Compound  Symmetry  System  measured  Functional  Remark  Result
Hf₂PbBaO₆  Pmm2, no. 25  [001]–[010] shear strain: +6.75%  -  PBEsol  -  strain energy 14.18 meV atom⁻¹; τ 4.759 GPa
Zn₄CdS₃Se₂  I-4m2, no. 119  -  -  DD-r2SCANH  -  theoretical VBM–CBM gap 2.9 eV
MoNbTi₂S₈  Pmm2, no. 25  -  -  r2SCAN  -  N(E) within ~0.4 eV of EF 0.373 states/eV per atom
Hg₄CdMgS₆  Cm, no. 8  +0.8% [100] uniaxial strain  -  PBEsol  -  hole eff. mass (directional harmonic avg.) 0.173 m_e; strain energy 0.215 meV atom⁻¹; longitudinal stress in uniaxial tension (+) or compression (−) 0.374 GPa
MnCr₃O₈  Cm, no. 8  -  -  HSE06  doubtful: it includes the strain energy of another functional's geometry  E_f -1.7 eV/atom
KSnP  P63mc  -  -  rSCAN  -  hole eff. mass (directional harmonic avg.) 0.446 m_e
PbMo₃O₈  Immm, no. 71  -  -  HSE06  -  theoretical VBM–CBM gap 0.0 eV
Au2GeS3  Imm2  -  -  LDA  -  theoretical VBM–CBM gap 0.0 eV
ZnAu₃Y₄  P4/mmm, no. 123  -  -  LDA (VWN)  -  N(E) within ~0.2 eV of EF 0.676 states/eV per atom
Sc₅C  R-3m, no. 166  -  -  MACE-MPA-0 (machine-learned potential)  -  lowest optical phonon frequency at Γ (imaginary shown as negative) 57.96 cm⁻¹
Rb₃K₃H₄Br₂  C2, no. 5  -  -  HSE06  -  theoretical VBM–CBM gap 4.5 eV
Fe5Co3PtNi  P4mm  -  -  PBEsol  -  N(E) within ~0.2 eV of EF 0.870 states/eV per atom; spin polarization near the Fermi level -61.39 %; highest spin moment of any atom 2.730 μB
Au₅CaSi₂  Immm, no. 71  -  -  MACE-MPA-0 (machine-learned potential)  -  E_f -0.3 eV/atom
Rb2PdH6  Fm-3m  -0.5% biaxial strain in the (001) plane  -  G0W0+BSE  -  ground-state direct-exciton binding energy 1.355 eV; refractive index at λ = 589 nm from the Bethe–Salpeter equation 1.768
SnAgMn₂S₄  I-42m, no. 121  -  -  PBEsol+DMFT  -  largest paramagnetic-state d-shell local moment at long times 4.211 μB; largest instantaneous d-electron local moment 4.283 μB
D022 Pt₃V  -  (001) biaxial strain, ε = -1.2%  unstrained Pt3V (I4/mmm): volume = 14.58 Å³/atom (diffraction)  MEAM (force field)  -  V/N 14 A^3/atom
Sr2CoZnO2Se2  P3m1  -  -  HSE06  -  V/N 21 A^3/atom
brownmillerite C2A  -  under 4 GPa pressure  -  HSE06  -  V/N 11 A^3/atom
Cu₂MgBaP₂  P-3m1, no. 164  -  -  HSEsol  -  theoretical VBM–CBM gap 0.0 eV
TiPdGeSi  Pmn21  -  -  optPBE-vdW  -  N(E) within ~0.2 eV of EF 0.365 states/eV per atom
Ta₄BC  P4/mbm, no. 127  -  -  r2SCAN+rVV10  -  E_f -0.4 eV/atom
InFeGd₃  Pm-3m, no. 221  -  -  PBEsol+U  doubtful  magnetic moment per atom 4.3 μ_B/atom
PbRuNbLi  F-43m, no. 216  -  -  GAM  -  theoretical VBM–CBM gap 0.5 eV
PdY₂Si  P2₁/m, no. 11  -  -  MACE-MPA-0 (machine-learned potential)  -  E_f -0.9 eV/atom